Simulation summary

face-centered cubic Ag; r2SCAN; volume: 17 Å³ per atom [lab value: volume 16.87 Å³/atom (diffraction)]
Ru₃Mo [#221]; AM05; volume: 14 Å³ per atom
halite (NaCl), at p = 6 GPa; PBEsol; volume: 19 Å³ per atom [lab value: NaCl (Fm-3m) at ambient pressure: volume 21.99 Å³/atom (293 K, diffraction)]
LaB₆ [#221], ε_biax = -2.4% in the (001) plane; PBE; volume: 10 Å³ per atom [lab value: unstrained LaB6 (Pm-3m): volume 10.26 Å³/atom (diffraction)]
Ti₂ZrC₃ [#139]; r2SCAN; volume: 11 Å³ per atom
ZnAl₂Se₄ [#82]; PBE; volume: 25 Å³ per atom [lab value: volume 23.58 Å³/atom (diffraction)]
sphalerite ZnSe, at p = 2 GPa; PBE; volume: 23 Å³ per atom [lab value: ZnSe (F-43m) at ambient pressure: volume 22.55 Å³/atom (diffraction)]
CsCl-type LiAg; PBEsol; volume: 15 Å³ per atom [lab value: volume 15.90 Å³/atom (diffraction)]
rocksalt LiBr [#225]; PBEsol; volume: 20 Å³ per atom [lab value: volume 20.81 Å³/atom (diffraction)]
rock-salt ScN [Fm-3m]; PBEsol; volume: 11 Å³ per atom [lab value: volume 10.94 Å³/atom (diffraction)]
SnIn2 [Fm-3m]; r2SCAN; volume: 31 Å³ per atom
HfTaCu₂ [#187]; PBEsol; volume: 16 Å³ per atom
LiZnP [#216], [001] axis strained uniaxially by -1.5%; rev-vdW-DF2; volume: 16 Å³ per atom [lab value: unstrained LiZnP (F-43m): volume 16.08 Å³/atom (diffraction)]
AgCu₂In [#187]; rev-vdW-DF2; volume: 18 Å³ per atom
1T-SnS₂, ε_biax = +0.75% in the (0001) plane; r2SCAN+rVV10; volume: 23 Å³ per atom
ordered Ga₀.₂₅Al₀.₇₅As [#115]; LDA; volume: 22 Å³ per atom